Computed values

KSn2F5 [P-1] | r2SCAN+rVV10 | average volume per atom 18 A^3/atom
rhombohedral Zn$_3$SbBr$_3$ [R3m, No. 160] | r2SCAN+rVV10 | average volume per atom 28 A^3/atom
tetragonal NdAlGe [I4$_1$md, No. 109] | r2SCAN meta-GGA | average volume per atom 22 A^3/atom
triclinic BaAl$_2$TiSe$_6$ [P1, No. 1] | DFT (PBE) | average volume per atom 28 A^3/atom
MgH3SCl3 [Pm] | HSE06 hybrid DFT | average volume per atom 16 A^3/atom
hexagonal Zn$_2$Pt$_3$O$_8$ [P6$_3$mc, No. 186] | r2SCAN meta-GGA | average volume per atom 11 A^3/atom
orthorhombic indium sesquiselenide [Imm2, No. 44] | r2SCAN meta-GGA | average volume per atom 30 A^3/atom [experimental value: In2Se3 (R-3m): volume = 27.85 Å³/atom (diffraction)]
SrCu2Te2 [Pnma] | r2SCAN meta-GGA | average volume per atom 25 A^3/atom
rhombohedral Li$_2$MgGa$_2$ [R$\bar{3}$m, No. 166] | DFT (PBEsol) | average volume per atom 16 A^3/atom
InTeI [P21/c] | r2SCAN+rVV10 | average volume per atom 39 A^3/atom [experimental value: volume = 38.96 Å³/atom (diffraction)]
LiBeB4N5 [Cmcm] | r2SCAN meta-GGA | average volume per atom 9 A^3/atom
Sr3Hg2 [P4/mbm] | r2SCAN+rVV10 | average volume per atom 36 A^3/atom
rock-salt yttrium monoselenide | r2SCAN+rVV10 | average volume per atom 24 A^3/atom [experimental value: volume = 23.76 Å³/atom (diffraction)]
orthorhombic Zn$_3$SeS$_2$ [Pmn2$_1$, No. 31] | HSE06 hybrid DFT | average volume per atom 21 A^3/atom
hexagonal KInO$_2$ [P6$_3$/mmc, No. 194] | r2SCAN meta-GGA | average volume per atom 14 A^3/atom
cubic CsNa$_2$Sb [Fm$\bar{3}$m, No. 225] | DFT (PBE) | average volume per atom 34 A^3/atom